optB86b-vdW predicts that FeGa3 intermetallic in P42/mnm, tetragonal has a volume of 15.8 Å³/atom. In experiments on FeGa3 (P42/mnm), the volume is 16.07 Å³/atom (diffraction).

HSE06+D3 predicts that 3C-SiC in F-43m, cubic has a computed least direct gap of 5.76 eV. As measured, it has a smallest direct gap of 6.0 eV (cubic, 300 K).